Q: What does DFT-PBE give for Ge7Si3 (R3m) (at 2 GPa)?
A: The dilatation ΔV/V is -2.721 %.

Task: estimate the DFT-PBEsol result for ordered Hf0.5Ti0.5O2 (C2/m) (+1.5% biaxial strain in the (001) plane).
Answer: electron band mass 2.29 m₀

Task: estimate the EAM (force field) result for NiPt3Pd2Au2 (Fmm2) (+0.75% biaxial strain in the (010) plane).
Answer: strain energy 1.710 meV atom⁻¹ and average in-plane stress (tensile positive) 2.407 GPa

Q: What does HSE06@PBE give for Pt2La2O7 (Fd-3m)?
A: The computed Eg^dir is 2.877 eV.

Task: estimate the DFT-r2SCAN result for NbTi2Ge6 (C222) (-3% biaxial strain in the (010) plane, other dimensions held).
Answer: DOS within ~0.2 eV of EF 0.301 states/eV per atom, strain energy 36.74 meV atom⁻¹ and average in-plane stress (tensile positive) -13.10 GPa

Q: What does DFT-PBEsol give for Ga4Ta2ScYAs4 (C222) (+2% uniaxial strain along [100], other dimensions held)?
A: The DOS within ~0.4 eV of EF is 0.443 states/eV per atom, the strain energy is 4.244 meV atom⁻¹ and the applied uniaxial stress (σ > 0 for tension) is 3.790 GPa.

Task: estimate the DFT-PBE result for SnSi5C6 (P3m1) (-4.5% biaxial strain in the (0001) plane).
Answer: unit-cell edge length a 3.034 Å, cell parameter along the c axis 15.84 Å, calculated density 4.354 g/cm³, average nearest-neighbour interatomic distance 1.876 Å, shortest center-to-vertex distance in the C coordination polyhedron 1.833 Å and longest C–neighbour distance in the first coordination sphere 2.028 Å

Q: What does DFT (LDA) give for NbW2CN2 (P-6m2) (-2.4% uniaxial strain along [0001])?
A: The unit-cell edge length a is 2.905 Å, the cell parameter along the c axis is 8.267 Å, the calculated density is 13.76 g/cm³, the average nearest-neighbour interatomic distance is 2.165 Å, the shortest center-to-vertex distance in the Nb coordination polyhedron is 2.190 Å and the longest Nb–neighbour distance in the first coordination sphere is 2.190 Å.

Task: estimate the DFT (LDA) result for Pd2Pt2Fe3Mn (Pmmm) (remark: doubtful: it includes the strain energy of another functional's geometry).
Answer: formation energy from the elements 0.03 eV/atom

Q: What does HSE06@PBE give for In3AlO6 (R3) (-3.6% biaxial strain in the (0001) plane)?
A: The computed band-gap energy is 3.58 eV.

Measurements on InSb (F-43m) find a volume of 34.12 Å³/atom (diffraction).
Q: What does CHGNet 0.3.0 (machine-learned potential) give for zinc-blende InSb (F-43m)?
A: The mean atomic volume is 36.6 A^3/atom.

Task: estimate the DFT-PBEsol result for CuAlO2 (copper aluminum oxide) (P3m1).
Answer: mean carrier speed at the Fermi energy 1.122 10⁵ m/s

Q: What does PW91 give for NaCuSe (P4/nmm) (+0.8% biaxial strain in the (110) plane)?
A: The computed band-gap energy is 0.00 eV.

Task: estimate the DFT-PBEsol result for ordered Hf0.5Ti0.5Se2 (Cmmm) (+3% uniaxial strain along [100]).
Answer: computed band-gap energy 0.00 eV

In the lab, ScAs (Fm-3m) shows a = 5.46 Å (NaCl type).
Q: What does DFT-PBE give for NaCl-type scandium arsenide?
A: The calculated density is 4.824 g/cm³, the average nearest-neighbour interatomic distance is 2.743 Å, the unit-cell edge length a is 5.486 Å and the average Sc-site bond length (6 nearest neighbors) is 2.743 Å.

Task: estimate the DFT-PBEsol result for MnMgSeTe (Pmm2).
Answer: electron band mass 0.84 m₀

Q: What does r2SCAN+rVV10 give for TaPb2ScO6 (Amm2) (-1% uniaxial strain along [001])?
A: The mean atomic volume is 13.6 A^3/atom.

Q: What does DFT-PBEsol give for an isolated sheet of ZrS2 (zirconium disulfide)?
A: The ionisation energy is 6.37 eV.

Task: estimate the DFT-PBEsol result for AlGaYN3 (P2_1).
Answer: calculated density 4.952 g/cm³ and average nearest-neighbour interatomic distance 1.956 Å

Q: What does PET-OMAD-S (machine-learned potential) give for TaHfN2 (P-6m2) (+1.5% uniaxial strain along [0001]) (remark: without LO-TO splitting)?
A: The highest optical phonon frequency at Γ is 633 cm⁻¹.

Task: estimate the DFT-PBE result for Sn2GeSi3N8 (Pm) (-1% biaxial strain in the (010) plane).
Answer: electron band mass 0.32 m₀

Q: What does DFT-PBEsol give for SnPI (Cm) (+2.25% shear strain between [010] and [001])?
A: The hole effective mass mh* harmonically averaged over directions is 0.605 m₀, the strain energy is 0.802 meV atom⁻¹ and the shear stress is 0.378 GPa.

As measured, unstrained GeBi2Te4 (R-3m) has an optical gap of 0.23 eV (298 K).
Task: estimate the rev-vdW-DF2 result for GeBi2Te4 (R-3m) (+2% biaxial strain in the (0001) plane).
Answer: computed Eg^dir 0.395 eV

In experiments on unstrained Ti2N (I41/amd), the volume is 12.58 Å³/atom (diffraction).
Q: What does GFN1-xTB (tight binding) give for δ′-Ti2N (I41/amd) (-1.5% biaxial strain in the (001) plane)?
A: The mean atomic volume is 12.1 A^3/atom.

Q: What does r2SCAN+D3(BJ) give for HfSSe (P3m1) (+3% biaxial strain in the (0001) plane, other dimensions held)?
A: The average nearest-neighbour interatomic distance is 2.614 Å, the shortest center-to-vertex distance in the Se coordination polyhedron is 2.674 Å and the longest Se–neighbour distance in the first coordination sphere is 2.688 Å.

Q: What does PBE+U give for WTiO5 (Cc) (+0.8% biaxial strain in the (100) plane)?
A: The hole effective mass mh* harmonically averaged over directions is 3.295 m₀.

Q: What does DFT-r2SCAN give for Nb3TiCN3 (P4/mmm) (-2% biaxial strain in the (001) plane) (remark: doubtful: the k-mesh, or the interpolation on it, may be too coarse)?
A: The DOS within ~0.2 eV of EF is 0.418 states/eV per atom.

Task: estimate the DFT-PBE result for ordered Si0.5Ge0.3Sn0.2 (R3m) (-0.75% biaxial strain in the (0001) plane).
Answer: strain component in the direction normal to (0001) 0.299 %

Q: What does PET-OMat-S (machine-learned potential) give for In2Hf4BO (P-3m1)?
A: The lowest zone-centre optic mode frequency (negative when imaginary) is 41.40 cm⁻¹.

Task: estimate the r2SCAN+D3(BJ)-ATM result for Zn2MgCd3O6 (P31m).
Answer: electron band mass 0.17 m₀

Q: What does DFT-PBE give for Zr3BC2 (I4/mmm) (at 16 GPa)?
A: The unit-cell edge length a is 3.296 Å, the cell parameter along the c axis is 13.96 Å, the calculated density is 6.757 g/cm³, the average nearest-neighbour interatomic distance is 2.291 Å and the average Zr-site bond length (6 nearest neighbors) is 2.329 Å.

Task: estimate the TPSS result for MgScGaO4 (R3m) (+3% uniaxial strain along [0001]).
Answer: electron band mass 0.39 m₀